[r2SCAN+rVV10] GeSnO₂ (space group P4mm): mean electron mass = 0.26 electron masses
[LAK] MgZrInC (space group P-6m2): density of states within about 0.2 eV of the Fermi level = 0.281 states/eV per atom
[DFT (PBE)] SnO₂ (space group I4/m), +0.8% uniaxial strain along [001]: volume = 15.8 Å³ per atom [expt.: unstrained SnO2 (P42/mnm): volume = 11.92 Å³/atom (diffraction)]
[DFT (PBE)] Mn3AlSi (space group Pm-3m), at 10 GPa (remark: doubtful): density of states within about 0.2 eV of the Fermi level = 0.983 states/eV per atom
[DFT (PBEsol)] HfZr₃Si₂Ge₂ (space group Pm), on the lattice of HfTi3Si2Ge2: density of states within about 0.2 eV of the Fermi level = 0.195 states/eV per atom
[DFT (PBEsol)] TiPtPd2Si4 (space group Pm): energy of formation = -0.60 eV per atom
[EAM (force field)] hcp Pd (space group P63/mmc), +2% biaxial strain in the (10-10) plane, other dimensions held: energy relative to the unstrained cell = 14.84 meV/atom, mean in-plane stress, positive in tension = 7.586 GPa
[DFT-LDA] AuBiH₄ (space group Cmmm): density of states within about 0.2 eV of the Fermi level = 0.250 states/eV per atom
[PBE+D3(BJ)] Hg₂SSe (space group P3m1) (remark: doubtful): elastic constant C44 = 10.12 GPa, Poisson's ratio (Hill average) = 0.395, longitudinal speed of sound in a polycrystal = 2.947 km/s, transverse speed of sound in a polycrystal = 1.227 km/s, elastic Debye temperature = 136.2 K
[DFT (PBEsol)] Mn2SnSi (space group P-6m2): largest spin moment on one atom = 1.919 μB
[DFT (PBEsol)] Ba₂SrTi₃O₉ (space group Cmmm), +0.8% uniaxial strain along [100]: hole mass (harmonic mean over directions) = 1.186 m_e, energy relative to the unstrained cell = 0.628 meV/atom, uniaxial stress, positive in tension = 2.299 GPa
[SevenNet-l3i5 (machine-learned potential)] Y3GaAl4O12 (space group R3) (remark: without LO-TO splitting): top optical phonon = 746 cm⁻¹
[SevenNet-0 (machine-learned potential)] Fe₂Co₂Ni (space group R3m): energy of formation = 0.07 eV per atom
[DFT (PBEsol)] Cs2PtC2 (space group P-3m1), +4.5% uniaxial strain along [0001], other dimensions held: mean distance to the nearest neighbour = 2.249 Å, shortest distance from Cs to its first shell of neighbours = 3.297 Å, longest distance from Cs to its first shell of neighbours = 3.769 Å
[PET-MAD-S 1.6 (machine-learned potential)] GaInPSb (space group R3m), +1.6% uniaxial strain along [0001], other dimensions held (remark: without LO-TO splitting): top optical phonon = 319 cm⁻¹
[DFT (PBE)] Sn₂FeTaO₆ (space group P4/mmm): net moment = 0.33 μB per atom